compound	symmetry	case	method	remark	computed bandgap energy [eV]	expt.
BaCl2	P-62m	-1.5% uniaxial strain along [11-20]	HSE06@PBE	-	5.85	-
Li16Nb2N8O	R-3	(0001) in-plane biaxial strain of -1.6%	AM05	-	3.46	-
Mo2SSe3	-	ultrathin sheet	DFT-HSE06	-	1.92	-
calcite-type GaBO3	-	(10-10) in-plane biaxial strain of +2%	DFT (LDA)	-	3.74	-
CuAu-ordered InGaSb2	-	under uniaxial strain of -2% in the [110] direction	DFT-PBEsol	-	0.00	unstrained Ga0.5In0.5Sb (alloy, F-43m): band gap 0.34 eV
RuPdTiSi6	P3m1	-	RPBE	-	0.00	-
SiGe	Pmma	-	B3PW91	-	1.36	Si0.5Ge0.5 (alloy, amorphous): optical gap 1.45 eV (film, hydrogenated a-Si,Ge:H, about 50 at.% Ge, glow discharge, Tauc plot)
Sn2SeTe	P21/m	-	rev-vdW-DF2	-	0.30	-
Ga3Al3N5P	P3m1	-	r2SCAN+D4	-	0.00	-
Hf2ZrCrN4	Pmm2	-	DFT-HSE06	-	0.00	-
SnGeSi2O8	Pm	under uniaxial strain of +0.8% in the [001] direction	GLLB-SC	-	4.58	-
ThAu	Cmcm	on the lattice of ThRh	DFT-r2SCAN	-	0.00	-
ReO3-type WO3	-	-	HSE06@PBE	-	2.17	WO3 (P21/c): band gap 2.7 eV (indirect)
CdZnSe2	P-4m2	at the lattice parameters of CdZnS2	DFT (LDA)	-	0.85	unstrained CdZnSe2 (alloy, F-43m): band gap 2.1 eV (experimental value quoted from Adachi's 2009 compilation)
YSc4N5	I4/m	-	optB88-vdW	doubtful: so small a gap may close between the k-points	0.08	-
BaTi2HfO6	R32	at 9 gigapascals	DFT-PBEsol	-	0.00	-
Cd2ZnS2Se	P3m1	under uniaxial strain of +1.2% in the [11-20] direction	DFT-PBE	-	0.99	-
Ti4AlGeC2	P-6m2	(0001) in-plane biaxial strain of +2.4%	DFT-PBEsol	-	0.00	-
Hf2ZrTiS8	P2/m	under uniaxial strain of +4.5% in the [010] direction	r2SCAN+rVV10	-	0.77	-
InGaTe2	P3m1	-	vdW-DF-cx	-	0.15	-
AuGaS2	P-6m2	-	DFT-HSE06	-	0.00	-
BiSbSe3	C2/m	-	HSEsol	doubtful: the step to a band edge, which was taken from another method's bands, may not hold here	0.47	-
FeB-type TiSi	Pnma	+1% uniaxial strain along [001]	LDA (VWN)	-	0.00	unstrained TiSi (Pnma): band gap 0 eV (metallic, no gap)
WMoTe4	Pmma	+1% axial strain along [001] at fixed cross-section	PBE0@PBE	-	1.79	-